{"compound": "SrMg5P4", "space_group": "P-3m1", "system": "(11-20) facet, film thickness 6.3 Å", "method": "r2SCAN", "ionization energy [eV]": 4.5}
{"compound": "Cs2RbGaF6", "space_group": "Fm-3m", "system": "(110) facet, film thickness 12.9 Å", "method": "HSE06", "ionization energy [eV]": 8.3}
{"compound": "GeO2", "space_group": "Pnma", "system": "(100) surface, 4.8 Å film", "method": "HSE06", "ionization energy [eV]": 8.5}
{"compound": "GaSiO3", "space_group": "P-31m", "system": "(11-20) facet, film thickness 9.4 Å", "method": "TASK", "ionization energy [eV]": 7.7}
{"compound": "ZrSe2Br2", "space_group": "P-1", "system": "sheet, 2 layers", "method": "r2SCAN", "ionization energy [eV]": 6.0}
{"compound": "Mg2Zn3SSe4", "space_group": "Cm", "system": "(010) facet, film thickness 8.1 Å", "method": "MS1", "ionization energy [eV]": 6.2}
{"compound": "YbF3 (ytterbium fluoride)", "system": "(010)-oriented slab, t ≈ 10 Å, outermost F atoms replaced with H", "method": "r2SCAN", "remark": "4f levels left out", "ionization energy [eV]": 7.2}
{"compound": "MoSTe", "space_group": "Pmmn", "system": "sheet, 2 layers", "method": "LDA", "ionization energy [eV]": 5.3}
{"compound": "GaAlSeS", "space_group": "P-3m1", "system": "isolated sheet, 2L", "method": "r2SCAN+D3(BJ)", "ionization energy [eV]": 6.4}
{"compound": "Pb2O3", "system": "(001) film, about 9 Å thick, with Sn for the outermost Pb", "method": "SCAN+rVV10", "ionization energy [eV]": 5.7}
{"compound": "MgZn2F6", "space_group": "P-31m", "system": "(10-10) surface, 8.8 Å film", "method": "vdW-DF3-opt2", "ionization energy [eV]": 8.2}
{"compound": "SrMg2F6", "space_group": "P-31m", "system": "(11-20) facet, film thickness 7.9 Å", "method": "HSE06", "ionization energy [eV]": 9.9}
{"compound": "SiP (silicon phosphide)", "space_group": "R3m", "system": "isolated sheet, layer count 1", "method": "HSE12", "ionization energy [eV]": 6.6}
{"compound": "Mg2SiO4", "space_group": "Fddd", "system": "(001) surface, 13.5 Å film", "method": "PBEsol", "ionization energy [eV]": 6.9}
{"compound": "Te2SeO7", "system": "substitutional bismuth on the tellurium site in a sheet, 1 out of 8", "method": "HSE06", "ionization energy [eV]": 8.9}
{"compound": "CoOsF6", "space_group": "R-3", "system": "(11-20) facet, film thickness 5.2 Å", "method": "LDA+U", "ionization energy [eV]": 7.3}
{"compound": "CdAs2 (cadmium diarsenide)", "space_group": "P21/c", "system": "(100) facet, film thickness 9.6 Å", "method": "HSE06", "ionization energy [eV]": 4.5}
{"compound": "FeNb2O6 (iron(II) niobate)", "space_group": "C2/m", "system": "(010) facet, film thickness 3.7 Å", "method": "r2SCAN+rVV10", "ionization energy [eV]": 4.4}
{"compound": "Zr2Sn3S7Se3", "space_group": "Cm", "system": "sheet, 1 layer", "method": "TM", "ionization energy [eV]": 6.3}
{"compound": "ilmenite-type calcium stannate", "system": "(10-11) facet, film thickness 18.2 Å", "method": "LDA", "ionization energy [eV]": 5.4, "experimental value": "CaSnO3 (Pnma): ionisation energy = 8.207 eV (film, 17 nm, in situ UPS)"}
{"compound": "CoSb2O6 (cobalt antimonate)", "space_group": "P-31m", "system": "(10-11) facet, film thickness 9.4 Å", "method": "r2SCAN", "remark": "not the ground state", "ionization energy [eV]": 6.5}
{"compound": "BaCu2Se2", "space_group": "P-3m1", "system": "(11-20) facet, film thickness 10.4 Å", "method": "HSE06", "ionization energy [eV]": 4.0}
{"compound": "CsRb2MgBr5", "space_group": "Immm", "system": "(100) facet, film thickness 7.9 Å", "method": "EV93", "ionization energy [eV]": 4.8}
{"compound": "Mg2CuAs2O8", "space_group": "P-1", "system": "(001) facet, film thickness 18.6 Å", "method": "optB88-vdW", "ionization energy [eV]": 7.1}